Computed values

HSE06@PBE predicts that ZrGe2SiO8 in Cmm2 has a calculated bandgap of 4.40 eV.

GGA-PBEsol gives MgBi2TiS6 in R3 a calculated bandgap of 0.80 eV.

GGA-PBE predicts that Mo3AgS3 in P63/m has a calculated bandgap of 0.00 eV.

GFN1-xTB (tight binding) predicts that GeSi2N4 in P21/m (-3% biaxial strain in the (001) plane, other dimensions held) has a calculated bandgap of 4.29 eV.

SCAN predicts that SnGeSi2O8 in Cmmm ((001) plane strained biaxially by -0.8%) has a calculated bandgap of 2.91 eV.

HSE06@PBE gives MgZnO2 in P3m1 (+0.5% biaxial strain in the (0001) plane) a calculated bandgap of 3.70 eV. Measurements on Mg0.5Zn0.5O (alloy) find a band gap of 4.5 eV (film, metastable solid solution).

HSE03 predicts that Ba2InNbO6 in P4/mmm has a calculated bandgap of 0.99 eV.

AM05 predicts that TiNb5W2C4 in Pm (+0.8% uniaxial strain along [001]) has a calculated bandgap of 0.00 eV.

GGA-PBEsol gives Ba4Bi3 in I-43d ((111) plane strained biaxially by -1.5%) a calculated bandgap of 0.00 eV.

GW (G0W0@PBE) gives cubic BaTiO3 in Pm-3m a calculated bandgap of 3.05 eV. As measured, it has a band gap of 3.41 eV (thermal gap from high-temperature equilibrium conductivity (above 600 C), conductivity minimum vs PO2).

r²SCAN gives ZnAg3 in Cmmm (on the lattice of AuAg3) a calculated bandgap of 0.00 eV.

WC gives Au2AgBi in P-6m2 (on the lattice of Au2AgSn) a calculated bandgap of 0.00 eV.

HSE06@PBE gives SnZnS2 in P-6m2 a calculated bandgap of 1.23 eV.

HSE06@PBE predicts that α-Si3N4 in P31c (-1.5% biaxial strain in the (10-10) plane) has a calculated bandgap of 5.97 eV. As measured, unstrained Si3N4 (P31c) has an optical gap of 5.6 eV (powder, diffuse reflectance edge).

r2SCAN+D3(BJ) predicts that In4TeSe2S in P3m1 has a calculated bandgap of 0.66 eV.

GGA-PBEsol predicts that stannite Cu2CdSnS4 in I-42m (+2.4% biaxial strain in the (001) plane) has a calculated bandgap of 0.00 eV. When unstrained Cu2CdSnS4 (I-42m) is measured, the band gap is 1.45 eV.

r²SCAN gives YAlO3 in Imma (-0.75% uniaxial strain along [100]) a calculated bandgap of 4.96 eV.

HSEsol predicts that Sr2NbRuO6 in I4/m has a calculated bandgap of 0.00 eV.

PBEsol+SOC predicts that Ru5Pt3 in P-6m2 has a calculated bandgap of 0.00 eV.

HSEsol predicts that half-Heusler ZrPtGe (fixed TiPtGe cell) has a calculated bandgap of 1.78 eV.

GGA-PBE gives spinel cadmium indate (+2.4% (001) biaxial strain, out-of-plane dimension fixed) a calculated bandgap of 0.69 eV.

WC predicts that In2Ga3Sb5 in R3m (+1% biaxial strain in the (0001) plane) has a calculated bandgap of 0.00 eV. In experiments on unstrained Ga0.6In0.4Sb (alloy, F-43m), the band gap is 0.4 eV (polycrystal, 300 K, electrical and optical).

r2SCAN+rVV10 predicts that HfMn in P-6m2 has a calculated bandgap of 0.00 eV.

HSE06@PBE predicts that Na2KS3 in Amm2 (+2.25% strain along the [100] axis, no transverse cell relaxation) has a calculated bandgap of 2.18 eV.

PBE0 predicts that HfSO5 in Pnma has a calculated bandgap of 6.52 eV.

HSE predicts that cubic vacancy-ordered double perovskite rubidium hexaiodostannate (+2.4% (001) biaxial strain, out-of-plane dimension fixed) has a calculated bandgap of 1.03 eV.

GGA-PBE gives TaVW2 in P2/m a calculated bandgap of 0.00 eV.

GGA-PBEsol gives ScNaF4 in R-3m (under uniaxial strain of +2.4% in the [0001] direction) a calculated bandgap of 6.23 eV.

DFT-LDA gives CrMoN2 in Cm (+2.4% biaxial strain in the (100) plane) a calculated bandgap of 0.00 eV.

PBE0@PBE predicts that SnPbSSe in R3m (remark: doubtful: the gap is so narrow that the bands may be crossed or inverted) has a calculated bandgap of 0.04 eV.

rev-vdW-DF2 gives GeTe in F-43m (remark: doubtful: so small a gap may close between the k-points) a calculated bandgap of 0.05 eV. In experiments on GeTe (R3m), the optical gap is 0.8 eV (crystalline, approximate absorption edge, probably Burstein-shifted above the true gap).

PW91 predicts that zinc-blende AlP in F-43m (at 3 GPa) has a calculated bandgap of 1.54 eV. In the lab, AlP (F-43m) at ambient pressure shows a band gap of 2.45 eV (300 K, indirect absorption edge).